InFeLa$_{2}$ in P4/mmm / DFT-PBEsol / volume 24.9 Å³/atom
TiZrN$_{2}$ in Cm / SevenNet-0 (machine-learned potential) / volume 11.0 Å³/atom
HfCrF$_{6}$ in I4/mmm, ferromagnetic configuration / DFT-r2SCAN / volume 17.1 Å³/atom
Sn$_{2}$Cu$_{3}$NiCo$_{2}$ in Pm, +0.5% uniaxial deformation along [001] / DFT-PBEsol / volume 13.0 Å³/atom
Mn$_{2}$PbF$_{6}$ in P$\bar{3}$1m, alternating spin-up and spin-down (0001) planes / optB88-vdW / volume 15.6 Å³/atom
Zn$_{2}$Au$_{5}$Mg in I4/mmm / vdW-DF3-opt2 / volume 16.5 Å³/atom
C$_{6}$H$_{6}$IAs in P2$_{1}$/m / HSE06+D3 / volume 14.4 Å³/atom
NiCuRh$_{4}$W$_{2}$ in P4/nmm / MACE-MPA-0 (machine-learned potential) / volume 13.9 Å³/atom
CoNiSi2 in P21 / DFT-PBEsol / volume 10.8 Å³/atom
Ba2ScSnO6 in P4/mmm, P4/mmm order with 67% unlike pairs / PET-OMat-S (machine-learned potential) / volume 14.9 Å³/atom
ZnAg$_{3}$Y$_{4}$ in P4/mmm, +1% (001) biaxial strain / PET-MAD-S 1.6 (machine-learned potential) / volume 23.9 Å³/atom
SnGa$_{4}$Sb$_{2}$Te in Fmm2, +0.8% (001) biaxial strain / MACE-MPA-0 (machine-learned potential) / volume 30.4 Å³/atom
Hg$_{4}$MgS$_{3}$Te$_{2}$ in R3m / DFT-PBEsol / volume 28.7 Å³/atom
RhMgSi$_{2}$ in P2$_{1}$/m / DFT-HSE06 / volume 15.9 Å³/atom
Ga$_{5}$N$_{2}$P$_{2}$As in Imm2, +1% uniaxial deformation along [010] / DFT-PBEsol / volume 16.6 Å³/atom
PtPd$_{5}$ in P$\bar{6}$2m / DFT-r2SCAN / volume 15.0 Å³/atom
Zr2Pt3SSe9 in Cm / rev-vdW-DF2 / volume 22.4 Å³/atom
scandium bismuthide in Pm$\bar{3}$m / DFT-r2SCAN / volume 25.6 Å³/atom
CoZr$_{2}$Si$_{2}$ in Immm / DFT-r2SCAN / volume 15.8 Å³/atom
Mg2LaWO6 in R3 / DFT-PBEsol / volume 11.7 Å³/atom
Cu$_{4}$KRbCl$_{4}$I$_{2}$ in Pm, +4.5% (100) biaxial strain / DFT-HSE06 / volume 29.1 Å³/atom
Sn$_{3}$Lu$_{4}$GeO$_{14}$ in R$\bar{3}$m / DFT-HSE06 / volume 12.1 Å³/atom
lanthanum dicarbide in C2/c / DFT-HSE06 / volume 17.1 Å³/atom; vs experiment: LaC2 (I4/mmm): volume = 16.95 Å³/atom (diffraction)
silicon tetrachloride in I$\bar{4}$3m, under 1.5 GPa pressure / rev-vdW-DF2 / volume 27.6 Å³/atom